First-principles data

With HSE06 hybrid DFT, we obtain for the strontium calcium nitride SrCa2N2 (#164) a calculated minimum vertical band gap of 2.941 eV and a harmonic average of the effective mass of holes over crystal directions of 1.392 m_e. With r2SCAN meta-GGA, we obtain for Pb5STe2Se2 (Imm2) a calculated minimum vertical band gap of 0.671 eV. Calculations on the yttrium copper sulfide YCuS2 (#12) (constrained to the YCuSe2 lattice) with SCAN yield a calculated minimum vertical band gap of 1.987 eV. Calculations on the strontium tin selenide SrSn2Se3 (#71) (uniaxially strained by -1.2% along [010]) with HSE03 yield a calculated minimum vertical band gap of 0.971 eV. With optB88-vdW, we obtain for a sheet of WMoS3Te (+0.8% biaxial strain in its plane) a calculated minimum vertical band gap of 1.371 eV. With HSE06 hybrid DFT, we obtain for the calcium tin chloride CaSnCl4 (#12) a calculated minimum vertical band gap of 3.974 eV. With HSE06 hybrid DFT, we obtain for Na2Nb2Se3Te (#156) a calculated minimum vertical band gap of 1.129 eV. Calculations on the manganese indium silicide MnInSi (#62) with r2SCAN meta-GGA yield a calculated minimum vertical band gap of 0.672 eV. With LC-ωPBE, we obtain for the potassium sodium strontium chloride KNaSr2Cl6 (#146) (-2.4% biaxial strain parallel to (10-10)) a calculated minimum vertical band gap of 12.00 eV. Calculations on Ir4P4Se3S (R3) with GW (G0W0@PBEsol) yield a calculated minimum vertical band gap of 2.656 eV. With HSE06 hybrid DFT, we obtain for AlSbSe (Cm) (on the lattice of InSbSe) a calculated minimum vertical band gap of 1.971 eV. With GW (G0W0@PBE), we obtain for ZnCd4Se5 (I-4) a calculated minimum vertical band gap of 1.502 eV. Calculations on Al2S4Te (#12) (sheared by +4.5% between the [010] and [100] axes) with DSH yield a calculated minimum vertical band gap of 3.103 eV. With r2SCAN meta-GGA, we obtain for MgZn2O3 (I-4m2) a calculated minimum vertical band gap of 1.953 eV. Experiment gives MgZn2O3 (alloy, P63mc) a band gap of 3.99 eV (film, optical transmission). With evGW@r2SCAN, we obtain for AlHgScSe2Te2 (#5) a calculated minimum vertical band gap of 2.545 eV. Calculations on the cesium cadmium cobalt hydride CsCdCoH6 (#149) (under an applied pressure of 3 GPa) with HSE06 hybrid DFT yield a calculated minimum vertical band gap of 4.185 eV and a harmonic average of the effective mass of holes over crystal directions of 0.699 m_e. With HSE06 hybrid DFT, we obtain for AgGaS2 (silver thiogallate) (#166) (constrained to the AgInS2 lattice) a calculated minimum vertical band gap of 0.942 eV. Measurements on unstrained AgGaS2 (I-42d) find a band gap of 2.7 eV (300 K, thermal gap). Calculations on dry ice (carbon dioxide) (under an applied pressure of 6 GPa) with DD-RSH-CAM yield a calculated minimum vertical band gap of 12.40 eV. Calculations on C7H10O5 (#1) (under an applied pressure of 4 GPa) with revPBE0 yield a calculated minimum vertical band gap of 7.418 eV. With r2SCAN meta-GGA, we obtain for SSn5Te4 (#44) a calculated minimum vertical band gap of 0.249 eV. With GW (G0W0@r2SCAN), we obtain for Na2O (sodium oxide) (#136) a calculated minimum vertical band gap of 2.568 eV. Calculations on Cd2SSe2Sn (#164) with HSE06 hybrid DFT (remark: doubtful) yield a calculated minimum vertical band gap of 1.228 eV. With LC-ωPBE, we obtain for the strontium lead tungsten oxide SrPbW2O8 (#82) (constrained to the BaSrW2O8 lattice) a calculated minimum vertical band gap of 10.60 eV. Calculations on the yttrium nickel oxide Y2Ni2O7 (#227) with HSE06 hybrid DFT yield a calculated minimum vertical band gap of 1.876 eV, a Hill shear modulus of 125.9 GPa, a Young's modulus (Voigt–Reuss–Hill average) of 315.8 GPa, a C11 of 362.7 GPa, a C12 of 139.4 GPa and a C44 of 136.5 GPa. With r2SCAN0, we obtain for ZnSiSbP (I212121) (on the lattice of ZnSiSbAs) a calculated minimum vertical band gap of 1.880 eV. With HSE06+D3(BJ), we obtain for MgZn5O6 (C222) (+0.8% biaxial strain in the (010) plane) a calculated minimum vertical band gap of 2.759 eV. Calculations on PbS7SeZn7 (#156) with DFT (PBEsol) yield a calculated minimum vertical band gap of 1.056 eV. With HSE06 hybrid DFT, we obtain for Ge2Mg3ZnO6 (P4mm) a calculated minimum vertical band gap of 3.076 eV. With r2SCAN-L, we obtain for BrOTl (#59) a calculated minimum vertical band gap of 0.971 eV. With HSE06 hybrid DFT, we obtain for the lanthanum yttrium lutetium oxide La3Y2LuO9 (#156) a calculated minimum vertical band gap of 5.132 eV. With HSE06 hybrid DFT, we obtain for the strontium lithium fluoride SrLi6F8 (#148) a calculated minimum vertical band gap of 9.835 eV. Calculations on LiInTe2 (lithium indium telluride) (#122) (constrained to the LiGaTe2 lattice) with HSE06@PBE yield a calculated minimum vertical band gap of 2.431 eV. Experiment gives unstrained LiInTe2 (tetragonal, I-42d) a band gap of 1.5 eV (direct).